Simulation summary

[rVV10] Zr2Pt3S5Se5 [P3m1], As on the Se site (site 5 of 5), sublattice concentration 1/15: average DOS within approximately ±0.4 eV of the Fermi level = 0.198 states/eV per atom
[MS-PBEl] PtGaSi [F-43m], neutral Si on the Ga site, 48-atom supercell (remark: doubtful): average DOS within approximately ±0.4 eV of the Fermi level = 0.368 states/eV per atom
[rMS-RPBEl] CoCu6 [R-3m], Ag on the Cu site (site 1 of 3), doped with 16.7% silver: average DOS within approximately ±0.4 eV of the Fermi level = 0.412 states/eV per atom, spin polarisation in the vicinity of the Fermi level = -28.79 %, total spin moment ms of the cell = 1.809 μB, max. atomic spin moment ms = 1.843 μB
[optPBE-vdW] SrCa6Mg2 [P4/mmm], Y on the Ca site (site 2 of 3), sublattice concentration 1/24: average DOS within approximately ±0.4 eV of the Fermi level = 1.196 states/eV per atom
[v2-sregTM] Au2Ag3Zn6 [C2/m] (remark: doubtful): average DOS within approximately ±0.4 eV of the Fermi level = 0.301 states/eV per atom
[DFT (PBEsol)] L12 Pt3Al, In on the Pt site, sublattice concentration 1/24: average DOS within approximately ±0.4 eV of the Fermi level = 0.489 states/eV per atom
[r2SCAN meta-GGA] WTi2C2Si [P63/mmc], Sn on the Si site, sublattice concentration 1/8: average DOS within approximately ±0.4 eV of the Fermi level = 0.451 states/eV per atom
[DFT (PBEsol)] RuAgO3 [Pmmm], neutral O interstitial, 30-atom supercell: average DOS within approximately ±0.4 eV of the Fermi level = 0.543 states/eV per atom
[r²SCAN+SOC] TaNi3 [P63/mmc], vanadium on the Ta site, sublattice concentration 1/6: average DOS within approximately ±0.4 eV of the Fermi level = 0.572 states/eV per atom
[DFT (PBEsol)] TiCu3S4 [I-42m]: average DOS within approximately ±0.4 eV of the Fermi level = 0.707 states/eV per atom
[MS-PBEl] CrRu3 [P-6m2], W on the Cr site, sublattice concentration 1/9: average DOS within approximately ±0.4 eV of the Fermi level = 0.997 states/eV per atom
[r2SCAN meta-GGA] MgMo2O5 [Cmcm], Cl on the O site (next to 1 Mg and 3 Mo), sublattice concentration 1/30 (remark: doubtful: the cells may differ in a second way, such as a distortion that only some of them made, so their differences needn't come from the stated change): average DOS within approximately ±0.4 eV of the Fermi level = 0.316 states/eV per atom
[r2SCAN meta-GGA] V5S8 [C2/m]: average DOS within approximately ±0.4 eV of the Fermi level = 0.428 states/eV per atom, spin polarisation in the vicinity of the Fermi level = 69.69 %, max. atomic spin moment ms = 1.929 μB; vs experiment: ordered moment 1.5 μB (for V, neutron diffraction)
[HSE06 hybrid DFT] Ru2CoNi3Al6 [P3m1], neutral Co vacancy, 48-atom cell: average DOS within approximately ±0.4 eV of the Fermi level = 0.340 states/eV per atom
[r2SCAN meta-GGA] W6PtNi [P4/mmm], neutral Ni-on-Pt antisite, 32-atom cell: average DOS within approximately ±0.4 eV of the Fermi level = 0.779 states/eV per atom
[HSE06 hybrid DFT] Y10Ga3Sb3 [P-62m], neutral H interstitial, 32-atom cell: average DOS within approximately ±0.4 eV of the Fermi level = 0.431 states/eV per atom
[DFT (PBEsol)] Ta4MoCr [P4/mmm], neutral Ta-on-Cr antisite, 24-atom cell: average DOS within approximately ±0.4 eV of the Fermi level = 1.024 states/eV per atom
[BLYP] Ta2Co [I4/mcm], Bi on the Ta site, sublattice concentration 1/16: average DOS within approximately ±0.4 eV of the Fermi level = 0.951 states/eV per atom
[r2SCAN meta-GGA] A15 V3Au, In on the Au site, sublattice concentration 1/8: average DOS within approximately ±0.4 eV of the Fermi level = 1.284 states/eV per atom
[HSE06 hybrid DFT] Nb2PtNi [P4/mmm], Al on the Ni site, sublattice concentration 1/8: average DOS within approximately ±0.4 eV of the Fermi level = 0.487 states/eV per atom
[r²SCAN+SOC] Ag3Cu7 [R-3m], Mg on the Ag site (next to 9 Ag and 3 Cu), doped with 11.1% magnesium: average DOS within approximately ±0.4 eV of the Fermi level = 0.284 states/eV per atom
[r²SCAN+SOC] TiMo2TaS8 [P-6m2]: average DOS within approximately ±0.4 eV of the Fermi level = 0.287 states/eV per atom
[r2SCAN meta-GGA] PtNi7Ge5Si3 [Pm]: average DOS within approximately ±0.4 eV of the Fermi level = 0.289 states/eV per atom
[HSE06 hybrid DFT] Ta2NbW5 [P-4m2]: average DOS within approximately ±0.4 eV of the Fermi level = 0.463 states/eV per atom
[DFT (PBEsol)] TiVSn2S8 [C2/m]: average DOS within approximately ±0.4 eV of the Fermi level = 0.404 states/eV per atom, spin polarisation in the vicinity of the Fermi level = 38.36 %, max. atomic spin moment ms = 0.838 μB
[HSE06 hybrid DFT] Y3Sc3P2As3Sb [Cm]: average DOS within approximately ±0.4 eV of the Fermi level = 0.086 states/eV per atom, energy of mixing ΔE_mix (reference states: Sc6P2As3Sb and Y6P2As3Sb, both in space group C2/m) = 28.20 meV per atom
[HISS] Si2C [Cm], N substituting for C (site 3 of 4), 12.5% N: average DOS within approximately ±0.4 eV of the Fermi level = 0.064 states/eV per atom
[r2SCAN meta-GGA] L21 FeCo2Ga: average DOS within approximately ±0.4 eV of the Fermi level = 0.463 states/eV per atom, spin polarisation in the vicinity of the Fermi level = -19.68 %, max. atomic spin moment ms = 2.960 μB
[rVV10] Hf4SSe6Te [P3m1], neutral Hf vacancy (site 2 of 4), 36-atom supercell: average DOS within approximately ±0.4 eV of the Fermi level = 0.274 states/eV per atom
[DFT (PBEsol)] SrPt2GaAl [I-4m2], Pd substituting for Pt, 1 in 10: average DOS within approximately ±0.4 eV of the Fermi level = 0.462 states/eV per atom
[HSE06 hybrid DFT] Pd5Ag2Bi [C2/m], neutral Ag vacancy, 32-atom supercell: average DOS within approximately ±0.4 eV of the Fermi level = 0.272 states/eV per atom
[HSE06 hybrid DFT] CaPdZn11 [P-1], Ag on the Zn site (next to 1 Ca, 1 Pd and 12 Zn), sublattice concentration 1/22: average DOS within approximately ±0.4 eV of the Fermi level = 0.289 states/eV per atom